Simulation summary

ScVO2(SO3)2 in No. 14 / HSE06 / calculated least direct gap: 3.60 eV / density: 2.81 g/cm³ / energy above competing phases: 190 meV/atom
Mg2VO3 in No. 71, temperature: 300 / Boltzmann equation in r2SCAN+U / mean width of the phonons, as a share of their frequency, in r2SCAN+U at 300 K: 0.6 % / share of the lattice thermal conductivity that is tunnelling between modes in r2SCAN+U at 300 K: 0.80 %
(C4H4N2)(C2I2) in No. 2 / r2SCAN+rVV10 / volume: 15.1 Å³ per atom [measured: volume 15.73 Å³/atom (293 K, diffraction)]
Hg2CdS3 in No. 9 / HSE06 / calculated least direct gap: 0.95 eV